Q: What does rev-vdW-DF2 give for BNNiP (P-6m2)?
A: The density of states within about 0.2 eV of the Fermi level is 0.531 states/eV per atom.

Task: estimate the MEAM (force field) result for moissanite-6H (CSi) (uniaxial strain ∥ [11-20]: -0.5%).
Answer: volume 10.3 Å³/atom
In experiments on unstrained CSi (6-layer polytype, P63mc), the volume is 10.36 Å³/atom (diffraction).

Q: What does PBEsol give for N2Sr2Zn (I4/mmm) (biaxially strained by +1% in the (001) plane)?
A: The calculated band gap is 0.84 eV.

Q: What does PBE give for GeHfO8Si2 (Pm)?
A: The electron effective mass is 0.52 m_e.

Task: estimate the RPBE result for NbTi (Pm-3m).
Answer: calculated band gap 0.00 eV

Task: estimate the PET-OMAD-S (machine-learned potential) result for CdPbTe2 (Cm).
Answer: volume 30.0 Å³/atom

Q: What does MACE-MPA-0 (machine-learned potential) give for CaLi2O4Si (P3_121)?
A: The bulk modulus is 81 GPa.

Q: What does PBE give for PdPtSi2 (Pmn2_1) (uniaxial strain ∥ [100]: -3%)?
A: The volume is 15.1 Å³/atom.

Task: estimate the r2SCAN result for PdSi4Ti3 (Pm) ((001)-plane biaxial strain: +2%, cell clamped out of plane).
Answer: mean distance to the nearest neighbour 2.509 Å, shortest distance from Pd to its first shell of neighbours 2.527 Å and longest distance from Pd to its first shell of neighbours 2.933 Å

Task: estimate the PBE+D3(BJ) result for AlB2N2P (Cm) (biaxially strained by -1% in the (001) plane).
Answer: volume 11.0 Å³/atom

Task: estimate the LDA result for CrMoN2 (P3m1) (-3% uniaxial strain along [1-100]).
Answer: density of states within about 0.4 eV of the Fermi level 0.549 states/eV per atom

Task: estimate the revPBE result for PdNi6 (Immm) (+1.6% biaxial strain in the (010) plane).
Answer: density of states within about 0.2 eV of the Fermi level 1.607 states/eV per atom, spin polarisation near the Fermi level -80.96 % and largest spin moment on one atom 0.692 μB

Q: What does r2SCAN give for LiNiO2 (P4/mmm)?
A: The magnetic moment is 0.39 μB/atom.

Q: What does MACE-MPA-0 (machine-learned potential) give for Ba3Ti2SnO9 (Pmm2) (+1.5% uniaxial strain along [010])?
A: The energy relative to the unstrained cell is 1.832 meV/atom and the uniaxial stress, positive in tension is 2.798 GPa.

Q: What does LDA give for Hf2S2Se4Zr (Cm)?
A: The hole mass (harmonic mean over directions) is 0.269 m_e.

Task: estimate the LDA result for TaNb3V2N6 (P3m1) (+1.5% biaxial strain in the (0001) plane).
Answer: density of states within about 0.4 eV of the Fermi level 0.205 states/eV per atom

Q: What does PBE give for O2Si (Pna2_1)?
A: The shear modulus (Hill average) is 32.43 GPa, the Young's modulus (Hill average) is 61.63 GPa, the Poisson's ratio (Hill average) is -0.050, the longitudinal speed of sound in a polycrystal is 5.382 km/s and the transverse speed of sound in a polycrystal is 3.895 km/s.
When O2Si (amorphous) is measured, the Young's modulus is 73 GPa (bulk) and the Poisson's ratio is 0.17 (glass). When O2Si (amorphous, fused quartz) is measured, the longitudinal speed of sound is 5.96 km/s and the transverse speed of sound is 3764 m/s. When O2Si (amorphous, silica glass) is measured, the shear modulus is 31.2 GPa.

Q: What does PBE give for MoN3Ti2 (Immm)?
A: The lattice constant a is 2.990 Å, the lattice constant b is 4.271 Å, the lattice constant c is 9.160 Å, the density is 6.633 g/cm³ and the mean distance to the nearest neighbour is 2.109 Å.

Task: estimate the GFN1-xTB (tight binding) result for Si5Sn (Cmc2_1).
Answer: shear modulus (Hill average) 29.28 GPa, Young's modulus (Hill average) 77.38 GPa, Poisson's ratio (Hill average) 0.321, Vickers hardness (empirical estimate) 4.421 GPa, longitudinal speed of sound in a polycrystal 6.207 km/s and transverse speed of sound in a polycrystal 3.184 km/s

Task: estimate the BLYP result for Cu3Ir3V2 (P-4m2) (at 20 GPa).
Answer: density of states within about 0.2 eV of the Fermi level 0.944 states/eV per atom

Task: estimate the LDA result for FeH8Mg2Sr (P-3m1).
Answer: volume 8.9 Å³/atom

Task: estimate the GFN1-xTB (tight binding) result for C4PbSi7 (P3m1).
Answer: volume 15.6 Å³/atom

Task: estimate the PBEsol result for rhodochrosite (CMnO3).
Answer: largest spin moment on one atom 4.361 μB
In experiments on it, the ordered moment is 5 μB (calcite, for Mn).

Q: What does LDA give for AlP3Sc2 (P-6m2) (at 5 GPa)?
A: The calculated band gap is 0.00 eV.